Computed values

## Na5InGe2 (space group P21/m, No. 11), [100] axis strained uniaxially by -0.8%
MACE-MPA-0 (machine-learned potential) results
average volume per atom: 28.3 A^3/atom

## CsCl-type VRu
PET-OMAD-S (machine-learned potential) results
average volume per atom: 13.1 A^3/atom
experiment: volume 13.37 Å³/atom (diffraction)

## alpha-AlF3 (space group R-3c, No. 167), under an applied pressure of 8 GPa
PET-OMAD-S+D3(BJ) (machine-learned potential) results
average volume per atom: 9.3 A^3/atom
experiment: AlF3 (R-3c) at ambient pressure: volume 10.92 Å³/atom (diffraction)

## CdGeN2 (space group P3m1, No. 156), under an applied pressure of 3 GPa
PET-MAD-S 1.6 (machine-learned potential) results
average volume per atom: 13.2 A^3/atom

## Sr2Ca2Sb2O (space group Imm2, No. 44)
r2SCAN meta-GGA results
average volume per atom: 28.4 A^3/atom

## AlN (space group Fm-3m, No. 225), -2% isotropic strain within the (001) plane
MEAM (force field) results
average volume per atom: 8.4 A^3/atom
experiment: unstrained AlN (P63mc): volume 10.43 Å³/atom (diffraction)

## In2AsP (space group P-4m2, No. 115)
r2SCAN+D3(BJ)-ATM results
average volume per atom: 26.8 A^3/atom

## Zr3Mo3Bi2 (space group R32, No. 155), -2% isotropic strain within the (0001) plane
DFT (PBE) results
average volume per atom: 19.6 A^3/atom

## Ba2ZrFeO6 (space group Fm-3m, No. 225)
DFT (PBE) results
remark: doubtful
average volume per atom: 13.8 A^3/atom

## hexagonal ReB2, under an applied pressure of 2 GPa
LAK results
average volume per atom: 9.2 A^3/atom
experiment: ReB2 (P63/mmc) at ambient pressure: volume 9.08 Å³/atom (diffraction)

## ZnBiS (space group Pnma, No. 62)
DFT (PBEsol) results
average volume per atom: 26.4 A^3/atom

## MgCo2O4 (space group Pmmn, No. 59)
r2SCAN+rVV10 results
average volume per atom: 9.4 A^3/atom

## KI (space group Pm-3m, No. 221)
r2SCAN meta-GGA results
average volume per atom: 39.5 A^3/atom
experiment: KI (Fm-3m): volume 44.09 Å³/atom (diffraction)

## PbMgS2 (space group R3m, No. 160)
PET-MAD-S 1.6 (machine-learned potential) results
average volume per atom: 28.0 A^3/atom

## SnGeSe2 (space group R-3m, No. 166)
DFT (PBEsol) results
average volume per atom: 23.8 A^3/atom

## Ta4CN3 (space group Cmmm, No. 65)
DFT (PBEsol) results
average volume per atom: 10.7 A^3/atom